r2SCAN meta-GGA run on Ag2InSn in Cmmm, +2% biaxial strain in the (010) plane, other dimensions held (remark: doubtful) finished: density of states within about 0.2 eV of the Fermi energy = 0.301 states/eV per atom
DFT (PBEsol) run on CoCu in Pmm2, (001) in-plane biaxial strain of -0.75% finished: a = 2.454 angstrom, cell parameter along the b axis = 3.525 angstrom, c-axis length = 7.523 angstrom, crystallographic density Dx = 9.374 g/cm³, mean distance to the closest neighbouring atom = 2.446 angstrom, minimum first-shell coordination distance d_min of Cu = 2.438 angstrom
LDA (VWN) run on CuPt-ordered InGaP₂, (0001) in-plane biaxial strain of +2% finished: computed minimum direct band gap = 0.288 eV [expt.: unstrained InGaP2 (CuPt-ordered, R3m): band gap = 1.8 eV (298 K, approximate, spontaneously ordered sample)]
DFT (PBEsol) run on Ti₄NbN₅ in R3̄m finished: a = 2.990 angstrom, c-axis length = 36.98 angstrom, crystallographic density Dx = 6.165 g/cm³, mean distance to the closest neighbouring atom = 2.111 angstrom
DFT (PBEsol) run on Ta₂NbAsO₁₀ in Amm2, (001) in-plane biaxial strain of -1.5% finished: computed band gap Eg = 2.95 eV
revPBE run on Cd in I4/mmm finished: computed band gap Eg = 0.00 eV [expt.: Cd (P63/mmc): band gap = 0 eV (a metal, no gap)]
r²SCAN+rVV10 run on TaMoRhCo in Pmmm, P = 7.5 GPa finished: volume per atom = 13.8 Å³/atom
DFT (PBEsol) run on ZnGaAlO₄ in Imma, +1% equibiaxial strain in (001), other strain components zero finished: electron effective mass = 0.28 m_e